Calculated properties

Within PET-MAD-S 1.6+D3(BJ) (machine-learned potential), ZrSSe (space group P3m1) is found to have an elastic stiffness c44 of 8.18 GPa.

Cs2WBr6 (space group Fm-3m) was studied in MACE-MPA-0 (machine-learned potential), where its cell volume per atom equals 37.8 Å³ per atom. When it is measured, the volume is 34.34 Å³/atom (diffraction).

A sheet of BiInSeTe2 was studied in LDA, where its calculated lowest direct band-gap energy E_dir equals 0.731 eV.

NaAgIn2Se4 (space group I-4) (1 + 1 superlattice) was studied in PET-OMat-S+D3(BJ) (machine-learned potential), where its Voigt–Reuss–Hill shear modulus equals 8.46 GPa, its E_Hill equals 23.68 GPa, its Γ-point frequency of the computational cell's topmost phonon branch equals 215.5 cm^-1, its polycrystalline Poisson's ratio ν (Hill average) equals 0.399, its longitudinal acoustic velocity (polycrystalline average) equals 3.217 km/s and its v_t (polycrystal) equals 1.321 km/s.

A 2D form of molybdenum ditelluride (bilayer, 0° twist, Te at the hollow site) was studied in LDA (remark: doubtful), where its ionization potential equals 5.00 eV.

ordered MgS₀.₅Te₀.₅ (space group R3m) was studied in PBEsol+D3 (remark: doubtful), where its hole eff. mass (directional harmonic avg.) equals 0.426 mₑ.

Within PBE, bismuth antimonide (space group P2/m) (superlattice period 1 + 1) is found to have a calculated E_gap of 0.00 eV.

NaLiMgGeO₄ (space group C2/m) (superlattice period 2 + 2) was studied in PBEsol, where its cell volume per atom equals 9.7 Å³ per atom.

HgAs2 (space group I4122) was studied in PET-OMAD-S (machine-learned potential), where its cell volume per atom equals 25.4 Å³ per atom.

A sheet of MoSSe (two layers, parallel, Se over Mo) was studied in HSE06 (remark: doubtful), where its ionization potential equals 6.26 eV.

Within PBE+D3(BJ), WSeS (space group P-3m1) (2 + 2 superlattice) is found to have a theoretical density of 8.769 g/cm³, an average nearest-neighbor distance of 2.452 Å, a lattice constant a of 3.215 Å, a lattice parameter c of 12.47 Å, a mean separation ⟨d⟩ between sulfur and its 3 closest neighbors of 2.413 Å and a mean separation ⟨d⟩ between selenium and its 3 closest neighbors of 2.529 Å.

Within r2SCAN, Sn2TeS3 (space group C2) is found to have a calculated E_gap of 1.84 eV.

SrPd2AsP (space group I4mm) was studied in MACE-MPA-0 (machine-learned potential), where its Voigt–Reuss–Hill shear modulus equals 29.42 GPa, its E_Hill equals 78.84 GPa, its elastic stiffness c11 equals 132.6 GPa, its elastic stiffness c12 equals 33.87 GPa, its elastic stiffness c13 equals 72.91 GPa and its elastic stiffness c33 equals 120.3 GPa.

Within LAK, FeCoPdNi (space group Pmmm) is found to have a magnetization M of 1.48 Bohr magnetons per atom. Experiment gives FeCoPdNi (alloy, Fm-3m) a saturation moment per atom of 1.453 μB (50 K, isothermal magnetization).

CuAu-ordered Ga2AsP (space group P-4m2) (1 + 1 superlattice) was studied in HSE06@PBE, where its calculated E_gap equals 1.88 eV. In the lab, GaP0.5As0.5 (alloy, F-43m) shows a band gap of 2.05 eV.

A 2D form of TiSSe was studied in LDA (remark: doubtful: it includes the strain energy of another functional's geometry), where its formation energy per atom equals -1.24 eV atom⁻¹.